Computed values

TaNbN2 in P3m1, no. 156 by MACE-MPA-0 (machine-learned potential) (remark: without LO-TO splitting) -> highest-frequency Γ mode without LO–TO splitting 480 1/cm
GaP in R-3m, no. 166, (11-20) in-plane biaxial strain of -1% by DFT-PBEsol (remark: without LO-TO splitting) -> highest-frequency Γ mode without LO–TO splitting 469 1/cm; vs expt.: unstrained GaP (zinc blende, F-43m): highest zone-centre phonon 367 cm⁻¹ (Raman spectroscopy)
WRuO4 in P-421m by PET-MAD-S 1.6 (machine-learned potential) (remark: without LO-TO splitting) -> highest-frequency Γ mode without LO–TO splitting 794 1/cm
In3BN4 in P3m1 by GFN1-xTB (tight binding) (remark: without LO-TO splitting) -> highest-frequency Γ mode without LO–TO splitting 1009 1/cm